formula & symmetry & case & method & remark & result & experiment \\
\hline
Fr2KRuF6 & Fm-3m & neutral Fr vacancy, 30-atom cell & r²SCAN & - & net spin magnetic moment per cell 4 Bohr magnetons; max. atomic spin moment m_s 0.944 Bohr magnetons & - \\
full-Heusler ScPd₂Sn & - & Ti-for-Sc substitution, sublattice concentration 1/8 & r2SCAN+SOC & - & energy of substitution 1.0 eV & - \\
Ba2 Cu1 O6 U1 & I4/m, tetragonal & S-for-O substitution (4-fold site), sublattice concentration 1/18 & PBEsol+U & doubtful & net spin magnetic moment per cell 3 Bohr magnetons & - \\
Al1 Ru4 Ti5(1 0 1) & P4/mmm, tetragonal & 12.0 Å slab & vdW-DF3-opt2 & doubtful: it includes the strain energy of another functional's geometry & γ_surf 2.9 J m-2 & - \\
AuInSb & P3m1 & neutral In vacancy, 27-atom cell, from the pure elements & HSE & doubtful: it includes the strain energy of another functional's geometry & defect formation energy 0.6 eV & - \\
Bi3AsSe3O4 & Amm2 & - & GGA-PBEsol & doubtful & hole effective mass m_h* harmonically averaged over directions 0.435 m0 & - \\
ordered GeS₀.₅Se₀.₅ & P2₁/c, monoclinic & - & MACE-MPA-0 (machine-learned potential) & doubtful: it includes the strain energy of another functional's geometry & enthalpy of formation -0.2 eV/atom & - \\
wurtzite MnTe(112̄0) & - & 6.6 Å slab & r²SCAN & not the ground state & E_vac − E_VBM 4.9 eV & MnTe (P63mc): ionisation energy 5 eV (film, UPS work function plus XPS valence-band maximum) \\